Al6As2PSb3 (Cm, no. 8) was studied in PET-OMat-S (machine-learned potential), where its Hill-averaged shear modulus G_H equals 32.31 GPa, its isotropic Young's modulus in the Voigt–Reuss–Hill (VRH) scheme equals 81.58 GPa, its maximum zone-centre vibrational frequency of the computational cell equals 387.5 cm-1 and its energy relative to the composition-weighted average of Al2AsSb and Al2PSb in their R3m forms equals -0.860 meV atom⁻¹.
Within BLYP, the rutile-type IrO2(100) surface (9.1 Å slab) is found to have a DOS within ~0.2 eV of E_F of 0.802 states/eV per atom.
Within r²SCAN, the ordered Sc0.75Al0.25N(11-20) surface (R-3m, no. 166) (7.8 Å slab) (remark: doubtful: it includes the strain energy of another functional's geometry) is found to have a γ_surf of 2.91 J/m2.
Within PBE+D3, seifertite (SiO2) (remark: doubtful: it includes the strain energy of another functional's geometry) is found to have a formation enthalpy of -2.57 eV per atom. In experiments on SiO2 (phase not stated), the formation enthalpy is -217.7 kcal/mol, or -3.147 eV/atom (298 K, crystalline).
Sc2AlInN4 (Pmmm, no. 47) was studied in MACE-MPA-0+D3(BJ) (machine-learned potential), where its Hill-averaged shear modulus G_H equals 136.8 GPa, its isotropic Young's modulus in the Voigt–Reuss–Hill (VRH) scheme equals 338.6 GPa, its maximum zone-centre vibrational frequency of the computational cell equals 598.0 cm-1, its energy relative to the composition-weighted average of Sc3InN4 and Al3InN4 in their Pmmm forms equals 40.52 meV atom⁻¹, its Poisson's ratio (Voigt–Reuss–Hill average) equals 0.238 and its longitudinal acoustic velocity (polycrystalline average) equals 8.537 km s⁻¹.
The (11-20) surface of GaAlN2 (P3m1) (7.9 Å film) was studied in LDA, where its calculated minimum direct band gap equals 2.120 eV.
the CoCu2(11-20) surface (P-3m1, no. 164) (3.7 Å slab) was studied in PBEsol, where its γ_surf equals 2.19 J/m2.
The (11-20) surface of Cd2STe (P3m1) (4.3 Å film) was studied in PBEsol, where its ionisation energy equals 5.76 eV.
the CoCu(11-20) surface (P-6m2, no. 187) (6.1 Å slab) was studied in PBE, where its net magnetization equals 0.85 μ_B/atom.
Within MACE-MPA-0+D3(BJ) (machine-learned potential), an isolated sheet of Hf2ZrSe6 (C2/m, no. 12) (2L) is found to have an energy of cleavage of 0.46 J/m2.
B11 TiAg (P4/nmm) was studied in PET-OMat-S (machine-learned potential), where its formation enthalpy equals -0.06 eV per atom. When it is measured, the formation enthalpy is -3.199 kJ/mol (powder, direct synthesis calorimetry).
Within MS2, the CdZn2S2Se(100) surface (I-4m2, no. 119) (9.9 Å slab) (remark: doubtful: it includes the strain energy of another functional's geometry) is found to have a γ_surf of 0.43 J/m2.
An isolated sheet of SnZnSe2 (R3m, no. 160) (3L) was studied in PBE+D3(BJ) (remark: doubtful), where its work function equals 3.99 eV.
A neutral Al-on-P antisite (site 2 of 2) in Al6P2AsSb3 (Pmm2, no. 25) (supercell of 24 atoms) was studied in PBE0+D3(BJ), where its calculated max. energy gap near E_F equals 0.389 eV, its calculated energy gap between occupied and unoccupied states equals 0.000 eV, its cell spin magnetic moment equals 2 μ_B and its largest local spin magnetic moment μ_spin equals 0.271 μ_B.
Within HSE06@PBE, the ordered In0.25Al0.75N(11-20) surface (P3m1, no. 156) (8.0 Å slab) is found to have an ionisation energy of 6.14 eV.
the orthorhombic CsPbBr3(010) surface (9.1 Å slab) was studied in PBEsol+D3(BJ), where its ionisation energy equals 5.90 eV. Experimentally, CsPbBr3 (Pnma) has an ionisation energy of 5.91 eV (film, UPS).
Within PBEsol, the W3GeSi5(010) surface (Cm, no. 8) (6.8 Å slab) is found to have a γ_surf of 2.42 J/m2.
Within HSE06@PBE, the (10-10) surface of 2H-SiC (P63mc) (8.0 Å film, hydrogen-capped) is found to have a calculated minimum direct band gap of 4.184 eV. As measured, bulk SiC (cubic, F-43m) has a smallest direct gap of 6.0 eV (300 K).
A neutral O interstitial defect in HfWC (P3m1, no. 156) (supercell of 27 atoms) was studied in LAK, where its DOS within ~0.4 eV of E_F equals 0.349 states/eV per atom.
the beta-Sn3N4(0001) surface (8.6 Å slab) was studied in BLYP, where its ionisation energy equals 5.53 eV. Measurements on Sn3N4 (Fd-3m) find an ionisation energy of 5.9 eV (film).
Within MACE-MPA-0 (machine-learned potential), a Mo atom occupying a Hf lattice site (next to 3 C and 3 N) in Hf2ZrCN2 (P3m1, no. 156) (1 in every 8 substituted) is found to have a ΔE_sub of 2.42 eV.
LiBiO3 (R-3c) was studied in SevenNet-0 (machine-learned potential), where its formation enthalpy equals -1.22 eV per atom.
Within PBE, a slab cut parallel to the (001) plane of Cu2Sb (roughly 12 angstroms thick) is found to have a DOS within ~0.2 eV of E_F of 0.399 states/eV per atom.
Within PBE, the (100) surface of rutile VO2 (P42/mnm) (6.8 Å film) is found to have a work function of 5.49 eV. Experiment gives VO2 (P21/c) a work function of 4.81 eV.
A neutral Si-on-Co antisite (site 2 of 2) in Co3NiSi8 (I4/mmm, no. 139) (supercell of 24 atoms) was studied in PBE, where its DOS within ~0.4 eV of E_F equals 0.272 states/eV per atom.
Within PBE, an I atom occupying a Te lattice site (next to 4 Hg) in CdHg2Te3 (P3m1, no. 156) (1 in every 12 substituted) is found to have a ΔE_sub of 0.02 eV.
Within MACE-MPA-0+D3(BJ) (machine-learned potential), the ordered MgSe0.25Te0.75(11-20) surface (P3m1, no. 156) (6.8 Å slab) is found to have a γ_surf of 0.47 J/m2.
Within PBE, the (11-20) surface of MnFeTe2 (P-3m1) (6.2 Å film) is found to have a DOS within ~0.2 eV of E_F of 1.113 states/eV per atom and a largest local spin magnetic moment μ_spin of 3.638 μ_B.
Within r²SCAN, Y4Hf2TiSnO14 (C2/m, no. 12) is found to have an average electron effective mass of 1.81 m₀.
Pb8TeSSe6 (P2/m, no. 10) was studied in HSE06, where its calculated band gap E_g equals 0.76 eV.
Within PBEsol, SnGeSi2O8 (Pm, no. 6) is found to have a density ρ of 5.599 g cm⁻³, a mean NN distance of 1.835 Å, a unit cell dimension a of 4.363 Å, a lattice parameter b of 2.870 Å, a lattice parameter c of 8.894 Å and a lattice angle β of the conventional cell of 90.09 °.
MoNbTe4 (P-6m2, no. 187) was studied in rev-vdW-DF2, where its DOS within ~0.4 eV of E_F equals 0.464 states/eV per atom.